Simulation summary

Q: What does r²SCAN give for B₄PAs₂Sb (space group Cm)?
A: The shortest distance between two atoms is 1.939 Å.

Q: What does rVV10 give for I on the Te site in CdI2-type HfTe₂ (1-in-18 replacement)?
A: The density of states within about 0.4 eV of the Fermi level is 0.317 states/eV per atom.

Task: estimate the r²SCAN result for Mg₄STe₃ (space group Pmm2).
Answer: lattice constant a 4.428 Å, lattice constant b 8.919 Å and lattice constant c 6.200 Å

Task: estimate the PET-OMAD-S (machine-learned potential) result for orthorhombic Bi₂Se₃ (space group Pnma).
Answer: volume 27.5 Å³/atom
In experiments on it, the volume is 28.11 Å³/atom (diffraction).

Task: estimate the GGA-PBEsol result for neutral antisite Se on the Tl sublattice (8-fold site) in Tl₂SiSe₃ (space group P-1) (36-atom supercell, referenced to the pure elements) (remark: doubtful).
Answer: formation energy 1.72 eV

Task: estimate the SOGGA result for PbZnSeTe (space group P3m1) (remark: doubtful: it includes the strain energy of another functional's geometry).
Answer: formation energy -0.21 eV/atom

Task: estimate the HSE12s result for MgTi₂Pt₂(100) (space group P4/mbm) (thickness t = 7.5 Å).
Answer: computed band gap 0.00 eV

Q: What does HSE give for TaAlN₂(11-20) (space group P3m1) (thickness t = 7.8 Å)?
A: The density of states within about 0.2 eV of the Fermi level is 0.246 states/eV per atom.